First-principles data

wolframite-type MoMnO₄
functional: HSEsol
static dielectric constant: 16.8
measured: MoMnO4 (C2/m): static permittivity = 8.5 (ceramic, microwave frequency)

Ruddlesden-Popper TiSr₂O₄, at the r²SCAN equilibrium geometry
functional: PBE0
computed band gap: 4.27 eV
measured: band gap = 3.52 eV (powder, 295 K, diffuse reflectance)

AlHfAu₂ in Fm3̄m
functional: HSE06+D3
formation energy: -0.54 eV/atom

EuAuSb in P63/mmc
functional: r2SCAN0
net magnetic moment: 2.33 μB/atom
measured: saturation moment per atom = 2.28 μB (single crystal, in a saturating field, along c, Isothermal magnetization at 2 K)

Th3Si2 in P4/mbm
functional: PET-MAD (a learned potential that was trained on r2SCAN), at its own relaxed structure and not DFT's
formation energy: -0.68 eV/atom
measured: formation enthalpy = -279.6 kJ/mol (298 K)

SnHf₂C MAX phase
functional: PBE+D3
lattice constant a: 3.303 Å
lattice constant c: 14.443 Å
measured: a = 3.32, c = 14.39 Å (211 MAX phase)

Tl₃AsSe₃ in R3m
functional: PBE+D3
formation energy: -0.29 eV/atom

CaCuP2O7 in P21/c
functional: revPBE
formation energy: -2.03 eV/atom

Cu₄KAsS₄ in P2₁
functional: r2SCAN0
lattice constant a: 6.572 Å
lattice constant b: 6.430 Å
lattice constant c: 9.573 Å
cell angle β: 103.67 degrees

ZnTm₂BaO₅ in Pnma
functional: PBE0
electronic permittivity: 3.93

aluminate sodalite WAl₆Ca₄O₁₆ in I4̄3m
functional: DFT-r2SCAN
volume: 15.2 Å³/atom
measured: volume = 14.85 Å³/atom (diffraction)

1T-CrTe₂ in P3̄m1
functional: AM05
lattice constant a: 3.744 Å
lattice constant c: 6.042 Å
measured: a = 3.788, c = 6.103 Å (powder X-ray diffraction)

fluorite-type PbF₂
functional: optB86b-vdW
TO phonon at Γ: 113 cm⁻¹
measured: zone-centre TO phonon = 102 cm⁻¹ (fluorite, infrared-active F1u mode)

AlN in F4̄3m
functional: PBE+D3
TO phonon at Γ: 654 cm⁻¹
measured: zone-centre TO phonon = 655 cm⁻¹ (zincblende)

Cr2O3 in R-3c
functional: DFT-PBE
lattice constant a: 4.938 Å
lattice constant c: 13.807 Å
measured: a = 4.961 Å (corundum, 298 K)

B1 BaSe
functional: MS2
volume: 36.3 Å³/atom
measured: volume = 35.94 Å³/atom (diffraction)

V5Si3 in I4/mcm
functional: optB86b-vdW
volume: 12.9 Å³/atom
measured: volume = 13.21 Å³/atom (diffraction)

alpha-VAg₃O₄, at the r²SCAN equilibrium geometry
functional: r2SCANh
computed band gap: 1.87 eV

K2Ca(CO3)2 in R-3m
functional: MS2
elastic constant C33: 51.6 GPa
elastic constant C44: 14.2 GPa
elastic constant C66: 43.4 GPa

Cd₄P₂I₃ in Pbca
functional: HSEsol
computed least direct gap: 2.37 eV

monoclinic HfO₂
functional: vdW-DF2
formation energy: -3.83 eV/atom
measured: formation enthalpy = -1113 kJ/mol (monoclinic, 298 K)

rock-salt SmTe in Fm-3m, 4f electrons in the valence
functional: DFT (LDA)
volume: 30.8 Å³/atom

EuSe₂ in I4/mcm
functional: vdW-DF3-opt2
computed band gap: 0.00 eV

chalcopyrite ZnSiP2 in I-42d
functional: r2SCAN0
lattice constant a: 5.380 Å
lattice constant c: 10.426 Å
measured: a = 5.4, c = 10.44 Å

Sr4V2O4(Se2O5)(SeO3)4 in Fdd2
functional: BEEF-vdW
volume: 16.3 Å³/atom
measured: volume = 14.90 Å³/atom (296 K, diffraction)

AlB2-type UB₂
functional: DFT-PBEsol
volume: 10.7 Å³/atom
measured: volume = 11.28 Å³/atom (diffraction)

L12 ScAl3 in Pm-3m
functional: DFT (LDA)
volume: 16.4 Å³/atom

NbGdBa₂O₆ in I4/m
functional: r2SCAN+D3
computed band gap: 3.41 eV

FeBaF₄ in Cmc2₁
functional: r2SCAN+D3
volume: 14.9 Å³/atom
measured: volume = 15.33 Å³/atom (diffraction)

CaTaO2N in Pmc21
functional: MS2
computed band gap: 1.80 eV
measured: CaTaO2N (perovskite, Pnma): optical gap = 2.4 eV (powder, from absorption onset wavelength, diffuse reflectance)

orthorhombic CuGeO₃
functional: revPBE
remark: it relaxed far from the starting structure; of the electrons alone, at long wavelengths
refractive index: 2.01
birefringence: 0.962

Be₂SiO₄ in R3̄
functional: MACE-MPA-0 (a learned potential that was trained on PBE), at its own relaxed structure and not DFT's
volume: 9.1 Å³/atom
measured: volume = 8.82 Å³/atom (diffraction)